DFT results

DFT-HSE06 gives lutetium disilicate (C2/m) (biaxial ε_∥ = -3%, (100) plane) a calculated VBM–CBM gap of 6.37 eV. Experiment gives unstrained Lu2Si2O7 (C2/m) an optical gap of 7.15 eV (10 K, exciton peak in synchrotron VUV luminescence excitation). DFT-PBEsol predicts that RbInAsH (P3m1) (remark: doubtful) has a hole effective mass m_h* harmonically averaged over directions of 0.203 m_e. DFT-PBEsol predicts that MgCuAl₄ (C2/m) (fixed MgAgAl₄ cell) has a min. optical phonon freq. at Γ (imag. as negative) of 40.44 1/cm. DFT-PBEsol predicts that aluminum monophosphide (P4₂/mnm) has a min. optical phonon freq. at Γ (imag. as negative) of 40.84 1/cm, a lattice thermal conductivity at room temperature, averaged over x, y and z of 37.80 W m⁻¹ K⁻¹, a phonon thermal conductivity κ_ph in the plane normal to c at room temperature of 32.79 W m⁻¹ K⁻¹, a κ_L,c(300 K) of 47.83 W m⁻¹ K⁻¹ and a mean κ_lat of the monoisotopic crystal at room temperature of 37.80 W m⁻¹ K⁻¹. As measured, AlP (cubic, F-43m) has a thermal conductivity of 92 W/(m K). As measured, AlP (zincblende, F-43m) has a thermal conductivity of 0.9 W/(cm K), or 90 W/(m K). DFT-HSE06 predicts that PdSn₂ (Fm3̄m) has a min. optical phonon freq. at Γ (imag. as negative) of 127.8 1/cm. HISS gives LaMgAg2In2 (P-3m1) a second-order elastic constant C33 of 72.02 GPa, a second-order elastic constant C44 of 24.76 GPa, a polycrystalline Poisson's ratio ν (Hill average) of 0.317, a polycrystalline longitudinal elastic wave velocity v_l of 3.707 km s⁻¹, a v_t (polycrystal) of 1.918 km s⁻¹ and a Debye characteristic temperature from elastic data of 221.3 K. DFT-HSE06 predicts that La₂Mn₂O₃Te₂ (I4/mmm) (biaxial ε_∥ = -0.8%, (100) plane) has a volume of 19.9 Å^3/atom. PET-MAD-S 1.6 (machine-learned potential) predicts that Pt₂Ni₂CuRu₃ (Fmmm) (biaxial ε_∥ = -2%, (001) plane) has a min. optical phonon freq. at Γ (imag. as negative) of -39.35 1/cm. DFT-HSE06 gives Mo₂RhAg (Pmmm) (fixed Mo₂RhNi cell) a density of states N(E) averaged over approximately E_F ± 0.2 eV of 0.544 states/eV per atom and a mean carrier speed at the Fermi energy of 5.155 10⁵ m/s. DFT-PBEsol predicts that SrCuAgGeS3Se (P1) (at 8 GPa) has a distance from Cu to its farthest first-shell neighbor of 2.364 Å and a volumetric strain of -11.60 %. PET-OMAD-S (machine-learned potential) predicts that Y₂AuGe (Amm2) (remark: without LO-TO splitting) has a highest optical phonon frequency at Γ of 190 1/cm. DFT-PBEsol gives RhB2 (Pmmn) (remark: without LO-TO splitting) a highest optical phonon frequency at Γ of 730 1/cm.